First-principles data

| Formula | Space group | Case | experiment | Theory | Remark | Result |
|---|---|---|---|---|---|---|
| orthorhombic nickel germanide (NiGe) | Pmmn, No. 59 | - | - | PBEsol+DMFT | - | largest screened d-shell local moment in the paramagnetic phase 0.039 Bohr magnetons; maximum instantaneous local moment of a d shell 0.974 Bohr magnetons; quasiparticle mass renormalisation 1.156 |
| tetragonal Ti4Si3Pd | P4/mmm, No. 123 | - | - | PET-MAD-S 1.6 (machine-learned potential) | - | volume per atom 14 A^3/atom |
| NiCu8 | I4/mmm | - | - | SOGGA | - | formation enthalpy 0.0 eV atom⁻¹ |
| monoclinic In3Ga3P5Bi | Cm, No. 8 | - | - | PET-OMAD-S+D3(BJ) (machine-learned potential) | - | elastic-constant Debye temperature T_D 263.7 K |
| monoclinic KNa2TlBrCl3 | Pm, No. 6 | (001)-plane biaxial strain: -3% | - | DFT (r2SCAN) | without LO-TO splitting | highest-frequency Γ mode without LO–TO splitting 189 cm⁻¹ |
| tetragonal FeCo2GaC | P4/mmm, No. 123 | - | - | PBEsol+SOC | - | near-Fermi-level density of states (DOS, window half-width ≈ 0.4 eV) 0.974 states/eV per atom; largest local magnetic moment (spin contribution) 0.534 Bohr magnetons; maximum absolute site-resolved orbital moment m_orb 0.035 Bohr magnetons |
| tetragonal ordered Hg0.5Zn0.5Te | I-42d, No. 122 | under 4.5 GPa | - | hybrid DFT (HSE06) | - | lowest optical phonon frequency at Γ (imaginary shown as negative) 22.46 cm⁻¹ |
| trigonal PtNiSi | P3m1, No. 156 | [1-100] axis strained uniaxially by +1.2% | unstrained PtNiSi (P-62m): band gap 0 eV (metallic, no gap) | HSEsol | - | theoretical band gap E_g 0.0 eV |
| trigonal AlY2LuO6 | P3m1, No. 156 | - | - | mBJ | - | theoretical E_g (direct) 4.910 eV |
| rhombohedral SnGe3S2Se2 | R3m, No. 160 | (0001)-plane biaxial strain: -1% | - | PET-OMat-S (machine-learned potential) | - | lowest optical phonon frequency at Γ (imaginary shown as negative) 40.09 cm⁻¹ |
| cubic VRu3 | Pm-3m, No. 221 | - | - | DFT-PBEsol | - | elastic stiffness constant C44 200.4 GPa; Poisson's ratio ν_H in the Hill approximation 0.287; aggregate compressional wave velocity V_P 6.780 km/s; transverse wave speed c_T in a polycrystalline solid 3.707 km/s; elastic-constant Debye temperature T_D 519.9 K |
| BeAg2SnTe4 | I-42m | - | - | DFT-PBEsol | without LO-TO splitting | highest-frequency Γ mode without LO–TO splitting 462 cm⁻¹ |
| wurtzite boron phosphide | P63mc, No. 186 | - | BP (F-43m): refractive index 3 (at 632.8 nm, 298 K, Brewster angle) | r2SCAN+D3(BJ) | doubtful | direction-averaged n(0) 2.945 |
| orthorhombic Cd3Zn2S4Te | Imm2, No. 44 | - | - | optB88-vdW | - | volume per atom 25 A^3/atom |
| cubic TaNb6Pd | Pm-3, No. 200 | - | - | MACE-MPA-0 (machine-learned potential) | - | lowest optical phonon frequency at Γ (imaginary shown as negative) 84.95 cm⁻¹ |
| rhombohedral Ta2WAl3 | R-3m, No. 166 | keeping the Hf2WAl3 lattice | - | hybrid DFT (HSE06) | - | theoretical band gap E_g 0.0 eV |
| tetragonal Sr2SH2 | I4/mmm, No. 139 | - | - | DFT-PBEsol | - | static relative permittivity 13 |
| rhombohedral RbRhSe2 | R3m, No. 160 | - | - | QSGW | - | theoretical band gap E_g 2.1 eV |
| rhombohedral LiThNTe | R-3m, No. 166 | - | - | optPBE-vdW | - | formation enthalpy -1.5 eV atom⁻¹ |
| cubic ZnLu2O4 | Fd-3m, No. 227 | - | - | hybrid DFT (HSE06) | - | theoretical E_g (direct) 4.184 eV |
| W2RuPt | I4/mmm | - | - | DFT-PBEsol | - | orientationally averaged ρλ figure of merit 9.139 10⁻¹⁶ Ω m²; basal-plane ρλ 8.414 10⁻¹⁶ Ω m²; product of resistivity and electron mean free path along the c direction 11.04 10⁻¹⁶ Ω m²; Poisson's ratio ν_H in the Hill approximation 0.273; aggregate compressional wave velocity V_P 5.531 km/s; transverse wave speed c_T in a polycrystalline solid 3.090 km/s |
| tetragonal Ir5Ni | P4/mmm, No. 123 | (110)-plane biaxial strain: -2% | - | vdW-DF | - | volume per atom 14 A^3/atom |
| tetragonal ZrNbSe4 | I-4m2, No. 119 | - | - | DFT-PBEsol | - | formation enthalpy -0.9 eV atom⁻¹ |
| tetragonal lead dioxide (PbO2) | I41/amd, No. 141 | - | PbO2 (tetragonal, P42/mnm): formation enthalpy -277.4 kJ/mol (298 K) | DFT-PBEsol | - | formation enthalpy -0.8 eV atom⁻¹ |